Simulation summary

DFT (r2SCAN) predicts that Ti2RuNiBi2 (I-42d, no. 122) ((001) in-plane biaxial strain of -0.8%) has a mean electron effective mass of 0.92 m_e. EAM (force field) gives TaW3Cu2 (Cmmm) (remark: doubtful: it relaxed to a cell whose proportions differ from the given one's by over 8%) a volume of 15.4 Å³/atom. MS-PBEl predicts that B2 VRu (16 GPa) has a volume of 12.6 Å³/atom. Experiment gives VRu (Pm-3m) at ambient pressure a volume of 13.37 Å³/atom (diffraction). HSE06+D3(BJ) predicts that In2Ga2Te3Se3 (Cm, no. 8) has a theoretical smallest direct gap of 1.037 eV. DFT (PBEsol) predicts that α-PbO2-type SnO2 (Pbcn, no. 60) ((100) in-plane biaxial strain of -1.5%) has an onset of strong absorption (10 per μm) of 3.495 eV, a reflectance at 589 nm of 15.49 %, a refractive index at 589 nm of 2.285, an extinction coefficient at 589 nm of 0.151, a refractive index at 193 nm of 2.203 and an extinction coefficient at 193 nm of 0.721. In experiments on unstrained SnO2 (P42/mnm), the refractive index is 1.997 (at 589 nm). DFT (r2SCAN) predicts that CuAlTe2 (Pmm2, no. 25) has an energy relative to the I-42d order of 8.029 meV/atom. hybrid DFT (HSE06) predicts that MoRh6Ga (P4/mmm, no. 123) (remark: without LO-TO splitting) has a highest zone-center phonon frequency of 261 cm-1. PET-OMAD-S (machine-learned potential) predicts that Ba2InTe4 (P2_1/m, no. 11) (+3% equibiaxial strain in (001), other strain components zero) has an energy relative to the unstrained cell of 11.86 meV/atom and a mean in-plane stress, positive in tension of 1.622 GPa.